Computed values

BaAl<sub>4</sub> (space group I4/mmm), substitutional K on the Ba site (KBa), 1 of 5 replaced by GGA-PBE (remark: doubtful: it includes the strain energy of another functional's geometry) → substitution energy 1.5 eV
Y<sub>4</sub>AgHg<sub>2</sub>In (space group R-3m) by r²SCAN → unit-cell parameter a 5.232 Å, lattice parameter c 25.70 Å, density ρ 8.008 g/cm^3, mean nearest-neighbor separation 3.148 Å, shortest interatomic distance d<sub>min</sub> 3.132 Å
TiSi (titanium monosilicide), (010)-cut slab, slab thickness of about 7 Å by GGA-PBEsol → vacuum work function 4.0 eV
GaAl<sub>4</sub>As<sub>3</sub>Sb<sub>2</sub> (space group R3m) by GGA-PBE → cell volume per atom 26 Å^3/atom
BAs (space group P63/mmc), sheet, 3 layers by LDA → vacuum work function 5.2 eV
Ti<sub>2</sub>MnCo (space group Fm-3m), neutral antisite Ti on the Mn sublattice (TiMn), vs. pure elements, 32 atoms/cell by RPBE (remark: doubtful: it includes the strain energy of another functional's geometry) → formation energy 2.0 eV
ordered PdSn<sub>0.5</sub>Ge<sub>0.5</sub> (space group Pmn2<sub>1</sub>) by PET-MAD-S 1.6 (machine-learned potential) → frequency of the lowest Γ-point optical mode (negative values denote imaginary frequencies) 76.90 cm⁻¹
InGaSb2 (space group Pmn21), (100) surface, 6.6 Å film by LDA → surface energy per unit area 0.5 J/m2
Zn4Se3S (space group P-43m) by PW91 (remark: doubtful: it includes the strain energy of another functional's geometry) → mixing energy relative to ZnS and ZnSe in the F-43m structure 8.372 meV per atom
V (vanadium metal) (space group Im-3m), (311) surface plane, t<sub>film</sub> = 5.0 Å by PET-OMat-S (machine-learned potential) → surface energy per unit area 2.7 J/m2; vs experiment: V (bcc, Im-3m): mean surface energy 2.5 J/m²
SiC (carborundum) (space group Pm) by GGA-PBEsol → DOS near E<sub>F</sub> (about ±0.4 eV) 0.124 states/eV per atom
VTaC<sub>2</sub> (space group P4/mmm) by GGA-PBEsol → elastic stiffness constant C<sub>13</sub> 120.7 GPa, elastic stiffness constant C<sub>33</sub> 741.0 GPa, elastic stiffness constant C<sub>44</sub> 186.1 GPa, polycrystalline Poisson's ratio ν (Hill average) 0.220, v<sub>L</sub> (polycrystal) 7.715 km s⁻¹, polycrystalline transverse sound velocity 4.623 km s⁻¹
schafarzikite-type NiSb<sub>2</sub>O<sub>4</sub> by GGA-PBEsol (remark: not the ground state) → maximum site-projected spin moment 1.524 μ_B
InAlN2 (space group P3m1) by HSE06@PBE → theoretical widest gap in the density of states around E<sub>F</sub> 2.058 eV, theoretical E<sub>gap</sub> (HOMO-LUMO) 2.058 eV; vs experiment: Al0.5In0.5N (alloy, wurtzite, P63mc): optical gap 2.56 eV (film, sputtered on sapphire, degenerate n-type 10^20-10^21 cm-3, Burstein-Moss shifted)
ordered La<sub>2</sub>S<sub>1.5</sub>Se<sub>1.5</sub> (space group Pmc2<sub>1</sub>) by PBE+D3(BJ) → G<sub>Hill</sub> 34.24 GPa, E<sub>VRH</sub> 88.01 GPa, polycrystalline Poisson's ratio ν (Hill average) 0.285
Zn<sub>2</sub>Cd<sub>2</sub>Se<sub>2</sub>STe (space group Pmm2) by GGA-PBE (remark: doubtful) → hole effective mass m<sub>h</sub>* harmonically averaged over directions 0.178 mₑ
ZnSnAsP (space group Cc) by r2SCAN+rVV10 → formation energy from the elements -0.3 eV atom⁻¹
zincblende indium monobismuthide (110), t<sub>film</sub> = 7.1 Å by optB88-vdW (remark: doubtful) → DOS near E<sub>F</sub> (about ±0.2 eV) 0.127 states/eV per atom
In3GaAs4 (space group Cm), (010) surface, 10.6 Å film by GGA-PBEsol → theoretical direct band gap 0.713 eV; vs experiment: bulk In3GaAs4 (alloy, F-43m): band gap 0.57 eV (13 K, photoluminescence)
WSSe (space group P3m1), neutral W monovacancy (VW) (site 1 of 4), 36-atom simulation cell by PBE+D3(BJ) → theoretical E<sub>gap</sub> (HOMO-LUMO) 0.000 eV
NbMo<sub>2</sub> (100) (space group Fmmm), t<sub>film</sub> = 7.9 Å by GGA-PBEsol → surface energy per unit area 3.4 J/m2
Mg<sub>3</sub>Cu<sub>2</sub>As<sub>2</sub>Te (space group P4/mmm), neutral Cu self-interstitial (Cu<sub>i</sub>), vs. pure elements, 32 atoms/cell by PET-OMat-S (machine-learned potential) → formation energy 0.6 eV
Ga2PAs (space group P3m1), (11-20) surface, 5.9 Å film by GGA-PBEsol → electron affinity χ 4.6 eV
GeO<sub>2</sub> (germanium oxide) (space group C222<sub>1</sub>), (110) surface plane, t<sub>film</sub> = 13.2 Å by PBE+D3(BJ) → electron affinity χ 6.3 eV
Fe<sub>2</sub>Ni<sub>3</sub> (space group Immm) by WC → total magnetic moment per atom 1.4 Bohr magnetons per atom; vs experiment: Fe0.4Ni0.6 (alloy, Fm-3m): saturation moment per atom 1.45 μB
PtNiAl<sub>2</sub> (space group P2<sub>1</sub>) by GGA-PBEsol → cell volume per atom 13 Å^3/atom
GeSi<sub>2</sub>N<sub>4</sub> (space group Pm) by GGA-PBEsol → cell volume per atom 11 Å^3/atom
MoPt<sub>2</sub>, (001)-cut slab, ~12 Å thick, outermost Pt replaced by Pd by GGA-PBE → DOS near E<sub>F</sub> (about ±0.2 eV) 0.916 states/eV per atom
ordered Si<sub>0.25</sub>Ge<sub>0.75</sub>O<sub>2</sub> (space group C2), substitutional B on the Si site (BSi), 1 of 4 replaced by r²SCAN (remark: doubtful: it includes the strain energy of another functional's geometry) → substitution energy 4.4 eV
Ag<sub>2</sub>HgSiTe<sub>4</sub> (100) (space group I-42m), t<sub>film</sub> = 15.7 Å by HSEsol → theoretical VBM–CBM gap 1.2 eV
vacancy-ordered double perovskite caesium hexachloroplatinate by HSE → theoretical widest gap in the density of states around E<sub>F</sub> 3.478 eV, theoretical E<sub>gap</sub> (HOMO-LUMO) 3.478 eV; vs experiment: optical gap 2.16 eV (powder)
PtSTe (space group P-3m1), substitutional Sb on the Te site (SbTe), 1 of 8 replaced by PBE+D3(BJ) → substitution energy 0.0 eV